β-LiPb [Pm-3m] was studied in DFT-PBE, where its bulk modulus B0 equals 33 GPa.
L12 Pt₃Fe was studied in SevenNet-l3i5 (machine-learned potential) (remark: not the ground state), where its bulk modulus B0 equals 302 GPa.
Within PET-OMat-S (machine-learned potential), N8 Pb3 Si3 [C2, monoclinic] is found to have a bulk modulus B0 of 128 GPa.
Within PBE+D3(BJ)-ATM, ilmenite-type NaNbO₃ [R3̄, rhombohedral] is found to have a bulk modulus B0 of 84 GPa. In experiments on NaNbO3 (Pbcm), the bulk modulus is 157.5 GPa (298 K).
zinc-blende GaP was studied in DFT-PBE, where its bulk modulus B0 equals 77 GPa. As measured, it has a bulk modulus of 87.5 GPa (zinc blende, single crystal, single-crystal XRD in diamond anvil cell).
Within PET-OMAD-S (machine-learned potential), Si [Ia-3] is found to have a bulk modulus B0 of 85 GPa. When it is measured, the bulk modulus is 117 GPa (Si-III (bc8), pressure derivative fixed at 5, compression).
Mg1 O3 Ti1 [C2/m, monoclinic] was studied in rigid-ion Morse (force field) (remark: doubtful: it relaxed to a cell whose proportions differ from the given one's by over 8%), where its bulk modulus B0 equals 99 GPa. When Mg1 O3 Ti1 (R-3) is measured, the bulk modulus is 161 GPa (single crystal, high-pressure single-crystal X-ray diffraction).
Fe1 Pd3 [Pmmm, orthorhombic] was studied in EAM (force field), where its bulk modulus B0 equals 195 GPa. As measured, Fe1 Pd3 (atomically ordered cubic (Cu3Au type), Pm-3m) has a bulk modulus of 183 GPa (high-pressure powder neutron diffraction).